{"formula": "ordered W₀.₅Mo₀.₅S₂", "sg": "P-6m2", "case": "(0001)-plane biaxial strain: +1%", "xc": "PBE+D3(BJ)", "volume per atom [A^3/atom]": 17.6}
{"formula": "TiVC₂ (titanium vanadium carbide)", "sg": "R-3m", "xc": "DFT (PBE)", "density of states within about 0.2 eV of the Fermi energy [states/eV per atom]": 0.428, "mean Fermi speed [10⁵ m/s]": 4.005}
{"formula": "ordered W₀.₅Mo₀.₅GeSi", "sg": "P4mm", "case": "uniaxially strained by +1% along [110], zero transverse strain", "xc": "DFT (PBE)", "density of states within about 0.2 eV of the Fermi energy [states/eV per atom]": 0.157, "strain energy [meV atom⁻¹]": 1.762, "uniaxial stress (+ tensile, − compressive) [GPa]": 3.962}
{"formula": "omega-phase Ti", "case": "(11-20)-plane biaxial strain: -0.8%", "xc": "EAM (force field)", "remark": "without LO-TO splitting", "maximum zone-center phonon frequency (no LO-TO splitting) [cm^-1]": 288}
{"formula": "In₅Cl₉ (indium chloride)", "sg": "R-3c", "case": "(0001)-plane biaxial strain: -2.4%", "xc": "hybrid DFT (HSE06)", "remark": "doubtful: the k-points may have missed a band edge, or a crossing of bands", "calculated Eg (direct) [eV]": 3.674}
{"formula": "CdCl2-type CoCl2", "sg": "R-3m", "xc": "r²SCAN+rVV10", "magnetic moment [Bohr magnetons per atom]": 1.00}
{"formula": "ordered Hf₀.₅Ti₀.₅Ge₀.₅Si₁.₅", "sg": "C2", "case": "(010)-plane biaxial strain: -0.8%", "xc": "PET-OMat-S (machine-learned potential)", "strain energy [meV atom⁻¹]": 2.165, "avg. in-plane stress (+ = tension) [GPa]": -2.836}
{"formula": "Pd-Ag compound PdAg₇", "sg": "Pmm2", "xc": "DFT (PBE)", "formation energy from the elements [eV atom⁻¹]": -0.02}
{"formula": "WTi3C4", "sg": "R-3m", "case": "+0.8% biaxial strain in the (10-10) plane", "xc": "DFT (PBEsol)", "density of states within about 0.2 eV of the Fermi energy [states/eV per atom]": 0.271, "strain energy [meV atom⁻¹]": 2.397, "avg. in-plane stress (+ = tension) [GPa]": 4.920}
{"formula": "Pt", "sg": "Fm-3m", "xc": "revTPSS", "volume per atom [A^3/atom]": 15.0, "measured": "volume 15.08 Å³/atom (diffraction)"}
{"formula": "Y₃SiF₅", "sg": "P-62m", "xc": "PET-MAD-S 1.6 (machine-learned potential)", "stiffness matrix element C44 [GPa]": 9.61}
{"formula": "Ba₂OSe", "sg": "P3m1", "xc": "MACE-MPA-0 (machine-learned potential)", "volume per atom [A^3/atom]": 36.6}
{"formula": "ordered WS₀.₇₅Se₁.₂₅", "sg": "P3m1", "case": "(0001)-plane biaxial strain: +2%", "xc": "DFT (LDA)", "remark": "doubtful: the gap is so narrow that the bands may be inverted", "directional harmonic mean hole mass ⟨1/mh*⟩⁻¹ [m_0]": 0.699}
{"formula": "BaPbSn₂O₆ (barium lead tin oxide)", "sg": "Amm2", "xc": "MACE-MPA-0+D3(BJ) (machine-learned potential)", "volume per atom [A^3/atom]": 14.2}
{"formula": "Sr3CrTaO7", "sg": "I4mm", "xc": "DFT (r2SCAN)", "max. atomic spin moment ms [μB]": 2.770}
{"formula": "ordered Ge₀.₂Si₀.₈", "sg": "Cm", "case": "(100)-plane biaxial strain: +0.5%", "xc": "DFT (PBE)", "a-axis lattice constant [angstrom]": 12.96, "cell length b [angstrom]": 3.931, "lattice constant c [angstrom]": 9.621, "D_calc [g/cm³]": 2.887, "average nearest-neighbor distance [angstrom]": 2.384, "shortest Ge–neighbor distance in the first coordination shell [angstrom]": 2.422}
{"formula": "BiSbI₆", "sg": "R3", "xc": "PBE+D3(BJ)", "formation energy from the elements [eV atom⁻¹]": -0.73}
{"formula": "BaPb2As2O8", "sg": "P1", "case": "+1% biaxial strain in the (010) plane", "xc": "DFT (PBE)", "calculated Eg (direct) [eV]": 3.403}
{"formula": "Cu-Ag-Sn compound Cu₂AgSn₂", "sg": "P3m1", "xc": "DFT (PBEsol)", "volume per atom [A^3/atom]": 18.2}
{"formula": "TiRuO₄ (titanium ruthenium oxide)", "sg": "P-42₁m", "case": "uniaxially strained by +1% along [001], zero transverse strain", "xc": "DFT (PBE)", "average nearest-neighbor distance [angstrom]": 1.949, "shortest Ti–neighbor distance in the first coordination shell [angstrom]": 1.944, "maximum distance from Ti to its first-shell neighbors [angstrom]": 2.040}
{"formula": "KTlCl₂ (potassium thallium chloride)", "sg": "P-3m1", "xc": "PET-MAD-S 1.6 (machine-learned potential)", "volume per atom [A^3/atom]": 32.3}
{"formula": "Ta3WC2", "sg": "P-3m1", "case": "P-3m1 order with 25% unlike pairs", "xc": "DFT (PBEsol)", "formation energy from the elements [eV atom⁻¹]": -0.52}
{"formula": "Cu7Ni", "sg": "Fm-3m", "case": "-1.6% biaxial strain in the (001) plane", "xc": "PET-OMat-S (machine-learned potential)", "strain energy [meV atom⁻¹]": 2.963, "avg. in-plane stress (+ = tension) [GPa]": -2.637}
{"formula": "NiZnTi₂O₆ (nickel zinc titanium oxide)", "sg": "R3", "case": "-3% uniaxial strain parallel to [1-100]", "xc": "DFT (PBEsol)", "magnetic moment [Bohr magnetons per atom]": 0.20}